Calculated properties

Task: estimate the DFT (PBEsol) result for rutile germanium oxide.
Answer: static k value 14
Measurements on it find a static permittivity of 14.5 (single crystal, in the basal plane, infrared reflectance).

Q: What does PBE+U give for rhombohedral Ba2Ca2GdGe9 in R3m?
A: The heat of formation is -0.4 eV atom⁻¹.

Task: estimate the DFT (PBEsol) result for monoclinic Ta2O4Te in C2/m (pressurized to 6 GPa) (remark: doubtful).
Answer: electronic DOS in a window of about ±0.2 eV centered on the Fermi energy 0.118 states/eV per atom

Task: estimate the Stillinger-Weber (force field) result for a sheet of WMoSe4 (-0.75% uniaxial strain in its plane, at right angles to a shortest lattice vector).
Answer: energy relative to the unstrained structure 0.627 meV per atom and uniaxial stress as force per unit width (positive for tension) -0.861 N/m

Task: estimate the SevenNet-0 (machine-learned potential) result for orthorhombic tantalum(V) oxide (Ta2O5) in Cmmm (uniaxial strain ∥ [010]: -1.5%).
Answer: average volume per atom 14 A^3/atom
In experiments on unstrained Ta2O5 (Pmmm), the volume is 12.73 Å³/atom (diffraction).

Task: estimate the DFT (PBE) result for rhombohedral silver aluminium telluride (AgAlTe2) in R-3m (lattice parameters set to AuAlTe2 values).
Answer: mean nearest-neighbor separation 2.876 Å and mean bond length between the Ag site and its 6 nearest neighbours 2.977 Å

Q: What does PBE+D3(BJ) give for hexagonal NbPBr in P-6m2 ((0001)-plane biaxial strain: +1.5%) (remark: doubtful)?
A: The electronic DOS in a window of about ±0.2 eV centered on the Fermi energy is 0.423 states/eV per atom.

Q: What does MACE-MPA-0 (machine-learned potential) give for hexagonal Ti3Co3Ge2Si in P-6 ((10-10)-plane biaxial strain: -1.5%)?
A: The energy relative to the unstrained structure is 5.080 meV per atom and the mean in-plane stress (negative in compression) is -4.075 GPa.

Q: What does rev-vdW-DF2 give for orthorhombic TiNbMo2 in Imm2 ((001) in-plane biaxial strain of +2.4%, no out-of-plane cell relaxation)?
A: The calculated band gap is 0.0 eV.

Task: estimate the SevenNet-l3i5 (machine-learned potential) result for tetragonal Hf2SnSiO8 in I-4m2.
Answer: single-crystal elastic constant C44 46.74 GPa, ν_H 0.345, polycrystalline P-wave velocity 6.314 km/s, aggregate shear-wave velocity V_S 3.074 km/s and Debye characteristic temperature from elastic data 446.7 K

Q: What does DFT (PBE) give for trigonal KTlSnF6 in P3m1 (remark: doubtful)?
A: The average electron effective mass is 1.16 m_e.

Task: estimate the DFT (PBEsol) result for monoclinic Al5BN3P3 in Cm (pressurized to 3 GPa).
Answer: maximum distance from Al to its first-shell neighbors 2.291 Å and (V − V_0)/V_0 -2.416 %